DFT results

r2SCAN+rVV10 gives stannite Cu2ZnGeS4 (space group I-42m) a mean atomic volume of 18 A^3/atom.
r2SCAN+rVV10 predicts that ScVTe2O8 (space group P2_1/c) has a mean atomic volume of 14 A^3/atom. In experiments on it, the volume is 13.98 Å³/atom (298 K, diffraction).
r2SCAN+U gives olivine-type lithium iron arsenate a mean atomic volume of 11 A^3/atom.
r²SCAN gives Bi2Mg4O9 (space group P-3c1) a mean atomic volume of 11 A^3/atom.
r²SCAN gives Sr2Pb3O8 (space group P6_3mc) a mean atomic volume of 17 A^3/atom.
r²SCAN gives Sr2PdSn3 (space group P3m1) (without spin polarization) a mean atomic volume of 30 A^3/atom.
r2SCAN+rVV10 predicts that Ga4As3P (space group P-43m) has a mean atomic volume of 22 A^3/atom.
HSE06 gives MgGaAlTe4 (space group I-4) a mean atomic volume of 33 A^3/atom.
r²SCAN gives La6ZrO12 (space group R-3) a mean atomic volume of 16 A^3/atom.
r2SCAN+rVV10 predicts that Fe13Ge2 (space group P-1) has a mean atomic volume of 12 A^3/atom.
r2SCAN+U predicts that In3CrO6 (space group R-3) has a mean atomic volume of 12 A^3/atom.
r²SCAN predicts that Cu2ZnSiSeS3 (space group Pc) has a mean atomic volume of 19 A^3/atom.